TaWNi [Ima2] / EAM (force field) / speed of sound (shear waves, polycrystal) 2.478 km s⁻¹ / Debye characteristic temperature from elastic data 336.8 K
AuMgCuZn [F-43m], on the lattice of AuAgCuZn / DFT-PBEsol / DOS within ~0.2 eV of EF 0.258 states/eV per atom / average Fermi velocity 12.67 10⁵ m/s / intraband plasma frequency ωp (isotropic average) 8.676 eV / direction-averaged resistivity scaling figure of merit (ρ0λ) 8.365 10⁻¹⁶ Ω m²
SnTiS2Se2 [P3m1] / rVV10 / bulk modulus B 36 GPa
Sc3RuAg2 [P4/mmm], -1% uniaxial strain along [001] / PET-OMat-S (machine-learned potential) / softest optical mode frequency at q = 0 (negative if unstable) 74.33 cm-1
zircon-type lutetium phosphate, +3% uniaxial strain along [001], other dimensions held / HSE06+BSE (remark: doubtful) / binding energy Eb of the lowest-energy direct exciton 1.719 eV / optical gap (lowest bright exciton) 6.011 eV / real part of the complex refractive index at 589 nm with excitonic effects 1.869 [measured: unstrained LuPO4 (I41/amd): refractive index = 1.675 (at 589 nm, in the basal plane)]
Ta2CoRu5 [I4/mmm] / DFT-r2SCAN (remark: without LO-TO splitting) / highest phonon wavenumber at q = 0 (without LO–TO splitting) 252 cm-1
TaRh2Ga [P4/mmm], on the lattice of VRh2Ga / DFT-r2SCAN / basal-plane resistivity scaling figure of merit (ρ0λ) 8.224 10⁻¹⁶ Ω m² / c-axis resistivity scaling figure of merit (ρ0λ) 9.689 10⁻¹⁶ Ω m²
Rh3Ga2Al [P4/mmm], on the lattice of Co3Ga2Al / BEEF-vdW / DOS within ~0.2 eV of EF 0.301 states/eV per atom
Mg3Be3Se4Te2 [P3m1] / DFT-r2SCAN / hole effective mass (harmonic mean over directions) 0.488 mₑ
ScAu4 [I4/m], +2.4% uniaxial strain along [110], other dimensions held / WC / DOS within ~0.2 eV of EF 0.291 states/eV per atom
SrH2PbO2BrCl [Cm], +2% uniaxial strain along [100] / DFT-PBEsol / softest optical mode frequency at q = 0 (negative if unstable) 47.62 cm-1 / average high-frequency dielectric constant 3.905 / directionally averaged long-wavelength refractive index 1.976
ScSbNi2O6 [R3], -0.5% biaxial strain in the (11-20) plane / r2SCANh (remark: not the ground state) / highest spin moment of any atom 1.712 Bohr magnetons [measured: unstrained ScSbNi2O6 (R3): ordered moment = 1.72 μB (for Ni, 4 K, neutron powder diffraction)]
Cs2SnCl5Br [I4mm] / rMGGAC (remark: doubtful) / hole effective mass (harmonic mean over directions) 1.631 mₑ
ordered AgGa0.5Al0.5O2 [Pmma] / DFT-r2SCAN (remark: doubtful) / average lattice thermal conductivity at 300 K 22.28 W/mK / direction-averaged lattice contribution to the thermal conductivity at 300 K with every element isotopically pure 22.61 W/mK
Mn6SSe2Te3 [Pm], on the lattice of Mg6SSe2Te3 / DFT-PBEsol / softest optical mode frequency at q = 0 (negative if unstable) 37.22 cm-1
SrBi2O4 [R-3m], +4.5% uniaxial strain along [11-20] / HSE06+D3(BJ) / calculated Eg 3.0 eV